{"compound": "β-InSe", "method": "r²SCAN+rVV10", "bulk modulus [GPa]": 28, "lab value": "InSe (3-layer polytype, R3m): bulk modulus 35 GPa (ultrasonic measurement)"}